Computed values

scandium tantalate (ScTaO4) in I4_1md, tetragonal by PET-OMat-S (machine-learned potential) (remark: without LO-TO splitting) -> highest optical phonon frequency at Γ 812 cm-1
titanium tetrachloride (TiCl4) in C2/c, monoclinic by PBE+D3(BJ) (remark: without LO-TO splitting) -> highest optical phonon frequency at Γ 442 cm-1
Zn2SbBr in R3m, rhombohedral by DFT-LDA (remark: without LO-TO splitting) -> highest optical phonon frequency at Γ 236 cm-1
B20 cobalt monogermanide in P2_13, cubic, under 6 GPa pressure by GGA-PBEsol (remark: without LO-TO splitting) -> highest optical phonon frequency at Γ 313 cm-1
GaIn3Se2S2 in P3m1, trigonal, under 6 GPa pressure by PBE+D3(BJ) (remark: without LO-TO splitting) -> highest optical phonon frequency at Γ 312 cm-1
wurtzite GaAs in P63mc by revPBE (remark: without LO-TO splitting) -> highest optical phonon frequency at Γ 250 cm-1 [expt.: GaAs (P63mc): highest zone-centre phonon 267 cm⁻¹ (nanostructure, Raman scattering at room temperature)]
cesium auride (CsAu) in Pm-3m, cubic, lattice parameters set to RbAu values by GGA-PBEsol (remark: without LO-TO splitting) -> highest optical phonon frequency at Γ 73 cm-1
Ti2SrPbO6 in P4mm, tetragonal by GGA-PBEsol (remark: without LO-TO splitting) -> highest optical phonon frequency at Γ 762 cm-1